formula, space group, system, functional, remark, result, measured
V3SnSe8, P-3m1, -, rev-vdW-DF2, -, N(E) within ~0.4 eV of EF 0.773 states/eV per atom; electron spin polarization in an energy window around EF 58.83 %; maximum spin magnetic moment on a single atom 1.146 Bohr magnetons, -
Co₃CdN, "Pm3̄m, no. 221", "substitutional O impurity at the N site (ON), 25% O doping", LDA (VWN), -, N(E) within ~0.4 eV of EF 1.133 states/eV per atom; electron spin polarization in an energy window around EF -43.27 %; total spin moment per cell 11.82 Bohr magnetons; maximum spin magnetic moment on a single atom 1.040 Bohr magnetons, -
In₂S₂Se, -, "substitutional Sb impurity at the Se site (SbSe) in a sheet, 25% Sb doping", MS0, "doubtful: the moment doesn't fit the electron count, so bands are partly filled on this k-mesh", total spin moment per cell 0.777 Bohr magnetons; maximum spin magnetic moment on a single atom 0.126 Bohr magnetons, -
CrPd₄(110), "I4/m, no. 87", 4.3 Å thin film, r2SCAN+SOC, not the ground state, total magnetic moment per atom 0.75 Bohr magnetons per atom, -
niobium diselenide (NbSe₂), "P6₃/mmc, no. 194", "substitutional Br impurity at the Se site (BrSe) (site 2 of 2), 1/32 substitution", LDA, "doubtful: the cells may differ in a second way, such as a distortion that only some of them made, so their differences needn't come from the stated change", N(E) within ~0.4 eV of EF 0.576 states/eV per atom, -
FrPbF3, R3c, "In substituting for Pb, 1 in 6", PBEsol, -, substitution energy E_sub 0.89 eV, -
ZnSiO3, Ibam, "Sn substituting for Si, 8.33% Sn", GW (G0W0@r2SCAN), -, calculated maximum gap around the Fermi energy 5.862 eV; calculated highest occupied to lowest unoccupied eigenvalue gap 5.862 eV, -
Ti₆NO, "P3̄1c, no. 163", -, HSE06, -, calculated bandgap 0.00 eV, -
ordered Mg₀.₅Zn₀.₅Pb₂Sn₂Te₅, "Pm, no. 6", -, HSE06, -, calculated bandgap 0.48 eV, -
Ag₂CuGa₂, "I4mm, no. 107", -, r2SCAN+SOC, -, N(E) within ~0.4 eV of EF 0.303 states/eV per atom, -
Ca₃PbAg₄Bi₄, "Cm, no. 8", -, PBEsol, -, ΔEf -0.42 eV/atom, -
Ba₃Sr₂Ca, "Cmmm, no. 65", "neutral Ba on the Sr site (BaSr), supercell size: 24 atoms", r2SCAN, -, average displacement of first-nearest-neighbor atoms away from the defect site 0.010 Å; max. displacement of host atoms 0.022 Å, -
WPdNi₆, "P4/mmm, no. 123", "neutral Ni vacancy (VNi) (next to 8 Ni and 4 Pd), supercell size: 32 atoms", r2SCAN, -, average displacement of first-nearest-neighbor atoms away from the defect site -0.011 Å; max. displacement of host atoms 0.087 Å, -
Pd2AgSn, Fm-3m, -, LDA, -, N(E) within ~0.2 eV of EF 0.401 states/eV per atom; avg. Fermi velocity vF 8.958 10⁵ m/s, -
BaGa₂B₂O₇, "R32, no. 155", -, MACE-MPA-0+D3(BJ) (machine-learned potential), -, atomic volume 16.0 Å^3/atom, BaGa2B2O7 (Cmcm): volume = 12.36 Å³/atom (diffraction)
scandium(III) sulfide (Sc₂S₃), "Fddd, no. 70", "substitutional As impurity at the S site (AsS) (site 1 of 2), 1/24 substitution", HSE06, -, calculated maximum gap around the Fermi energy 1.064 eV; calculated highest occupied to lowest unoccupied eigenvalue gap 0.000 eV, undoped Sc2S3 (Fddd): band gap = 2.78 eV
Ca3V2O8, C2/m, -, PBEsol, -, reciprocal of the direction-averaged inverse hole effective mass 2.220 m0, -
Ti₃Zn₂O, "P4₁32, no. 213", -, PBEsol+DMFT, -, largest persistent d-electron local moment in the paramagnet 0.311 Bohr magnetons; highest instantaneous on-site magnetic moment of the d electrons 1.667 Bohr magnetons, -
nickel (Ni), "Fm3̄m, no. 225", "substitutional W impurity (WNi), 1/27 substitution", LDA, -, electron spin polarization in an energy window around EF -39.89 %; maximum spin magnetic moment on a single atom 0.547 Bohr magnetons, -
ω-titanium, -, -, LDA, -, N(E) within ~0.4 eV of EF 1.118 states/eV per atom, -
AgBi₂F₈, "C2/m, no. 12", -, GAM, -, N(E) within ~0.4 eV of EF 0.367 states/eV per atom, -
LaN₂, "C2/c, no. 15", -, MACE-MPA-0 (machine-learned potential), -, compression modulus 63 GPa, -
LaY₃Cu₄S₄Te₄, "P1, no. 1", -, HSE06, -, mean separation ⟨d⟩ between lanthanum and its 4 closest neighbors 2.924 Å, -
Mg₂Zn₄Se₄STe, "Cm, no. 8", -, r2SCAN, -, reciprocal of the direction-averaged inverse hole effective mass 0.383 m0; Mg₂Zn₄Se₅Te–Mg₂Zn₄S₅Te mixing energy (Cm endmembers as reference) 2.719 meV atom⁻¹, -